r2SCAN+rVV10 run on CdCl2 [R-3m] finished: highest Γ-point phonon frequency including LO-TO splitting = 238 1/cm
AM05 run on monoclinic Ba(IO3)2·H2O [C2/c] finished: lattice parameter a = 13.402 Å, lattice constant b = 8.116 Å, lattice constant c = 8.995 Å, β angle = 131.79 degrees; vs measured: b = 7.981 Å (single crystal, 295 K, single-crystal X-ray diffraction, on the paper's own axes)
optB86b-vdW run on orthorhombic BaBr2 finished: lattice parameter a = 8.211 Å, lattice constant b = 4.925 Å, lattice constant c = 9.912 Å; vs measured: a = 8.276, b = 4.956, c = 9.919 Å (quoted from Brackett et al., on the paper's own axes)
optB88-vdW run on monoclinic EuGeKS4 [P2_1] finished: ΔEf = -1.23 eV/atom
HSE06+D3 run on double perovskite Ba2O6TaY [Fm-3m] finished: ΔEf = -3.40 eV/atom
CAM-B3LYP run on chalcopyrite AgGaSe2 [I-42d], on the r2SCAN structure finished: theoretical E_gap = 3.82 eV; vs measured: band gap = 1.83 eV
r2SCAN-L run on Si finished: lattice parameter a = 5.427 Å; vs measured: a = 5.43 Å (diamond cubic, 5 K, literature lattice parameter and thermal expansion data)
r2SCANh run on Tl2Cd2(SO4)3 [P213] finished: volume per atom = 14.8 Å3/atom; vs measured: volume = 14.69 Å³/atom (diffraction)